ordered MoSe1.5Te0.5 (C2/m, monoclinic), freestanding sheet, 1 layer by HSE06+D3 → calculated band gap 1.92 eV; vs experiment: MoSe1.5Te0.5 (alloy, P63/mmc): optical gap 1.42 eV (1 layer, photoluminescence peak)
Hf5Rh4Cu (P4/mmm), (110) surface, 9.2 Å film by HISS → calculated band gap 0.00 eV